{"compound": "M'-YTaO₄", "system": "(010) facet, 16.3-Å-thick slab", "experiment": "YTaO4 (P2/c): optical gap 5.1 eV (at an unstated temperature, from absorption and luminescence, on a powder)", "method": "GGA-PBEsol", "calculated electronic band gap [eV]": 4.1}
{"compound": "rhombohedral CdZnSeTe", "space_group": "R3m", "method": "GGA-PBE", "remark": "doubtful: so small a gap may close between the k-points", "calculated electronic band gap [eV]": 0.0}
{"compound": "monoclinic Pt₃Pd₂", "space_group": "C2/m", "system": "(001) facet, 13.1-Å-thick slab", "method": "GGA-PBEsol", "calculated electronic band gap [eV]": 0.0}
{"compound": "Hf3TiO8", "space_group": "Immm", "method": "HSEsol", "calculated electronic band gap [eV]": 4.2}
{"compound": "monoclinic CoGe", "space_group": "C2/m", "system": "(110) surface, 3.6 Å film", "experiment": "bulk CoGe (P213): band gap 0 eV (metallic, no gap)", "method": "GGA-PBE", "calculated electronic band gap [eV]": 0.0}
{"compound": "monoclinic Ge₂SSe", "space_group": "P2₁/m", "experiment": "Ge2SSe (alloy, Pnma): band gap 1.38 eV (polarised absorption and photoreflectance)", "method": "GGA-PBE", "calculated electronic band gap [eV]": 0.9}
{"compound": "InAs", "system": "(001) film, about 14 Å thick, with P for the outermost As", "method": "GGA-PBEsol", "calculated electronic band gap [eV]": 0.0}
{"compound": "CdHgTe2", "space_group": "P3m1", "system": "(11-20) surface, 6.9 Å film", "method": "GGA-PBE", "calculated electronic band gap [eV]": 1.5}